PBE+D3(BJ) predicts that NbPt2S6 (C2/m) has a volume of 18.8 Å³ per atom. SevenNet-l3i5 (machine-learned potential) gives t-HfO2 a volume of 11.3 Å³ per atom. When HfO2 (P21/c) is measured, the volume is 11.53 Å³/atom (diffraction). GGA-PBE predicts that Mg6NPZn2 (P4/mmm) (remark: without LO-TO splitting) has a highest zone-center phonon frequency of 641 cm⁻¹. SevenNet-0 (machine-learned potential) predicts that GeSi2N4 (Pm) has a volume of 11.3 Å³ per atom.